| Crystal | Symmetry | Method | Remark | Result | lab value |
|---|---|---|---|---|---|
| half-Heusler TiPtGe | F-43m | PBE | - | lattice constant a 5.988 Å; density 9.763 g/cm³; mean distance to the nearest neighbour 2.593 Å; shortest distance from Ti to its first shell of neighbours 2.593 Å; longest distance from Ti to its first shell of neighbours 2.593 Å | a = 5.935 Å (powder, diffraction) |
| ordered WReSe0.5Te3.5 | P3m1 | r²SCAN | doubtful: it includes the strain energy of another functional's geometry | formation energy 0.0 eV per atom | - |